Calculated properties

NaBiF4 (No. 166), Cd atom occupying a Bi lattice site, site fraction 1/4 | DFT-r2SCAN | total spin moment m_s of the cell 1 μ_B | maximum local spin moment 0.075 μ_B
HfWO5 (No. 51), Nb atom occupying a W lattice site, site fraction 1/4 | DFT-PBE | cell length a 7.488 Å | length of lattice vector b 3.873 Å | length of lattice vector c 6.326 Å | avg. dopant–NN distance (6 neighbors) 1.982 Å | change in average atomic volume 1.364 %
orthorhombic NiGe(001) surface, 5.7 Å thick | DFT-PBEsol | average nearest-neighbor distance 2.317 Å | geometric slab thickness excluding atomic radii 4.466 Å | minimum atomic pair distance r_min 2.303 Å
SnSb2Se2Te2 (No. 160) | r2SCAN+rVV10 | cell length a 4.187 Å | length of lattice vector c 41.31 Å | mass density 6.158 g/cm3 | average nearest-neighbor distance 2.903 Å | mean layer spacing 13.77 Å
half-Heusler TiNiSn (F-43m), (110) surface, 6.2 Å film | DFT-PBE (remark: doubtful: it includes the strain energy of another functional's geometry) | γ_surf 1.80 J m⁻²
BaFe2P2 (No. 139) | DFT-PBEsol | calculated energy band gap 0.00 eV
LiTiO2(110) surface (No. 123), 4.2 Å thick | DFT-PBE | average nearest-neighbor distance 1.988 Å | geometric slab thickness excluding atomic radii 2.314 Å | minimum atomic pair distance r_min 1.979 Å
Bi2O2ClBr (No. 11) | PBE+D3(BJ) | cell length a 7.842 Å | length of lattice vector b 3.921 Å | length of lattice vector c 8.652 Å | mass density 7.892 g/cm3 | average nearest-neighbor distance 2.588 Å | β (conventional cell) 116.6 degrees
W4S7Se (P3m1) | DFT (LDA) | calculated widest band gap in the vicinity of the Fermi level 0.697 eV | calculated gap between the highest occupied and lowest unoccupied levels 0.697 eV
MoSSe (No. 8), 2D sheet, 1L nanosheet | PBE+D3(BJ) | IP 5.54 eV
Al2SeS(100) surface (No. 31), 5.6 Å thick | DFT-PBE | IP 5.01 eV
zinc blende BP (No. 216) | DFT-PBEsol | average volume per atom 11.6 Å³/atom; vs lab value: volume = 11.77 Å³/atom (diffraction)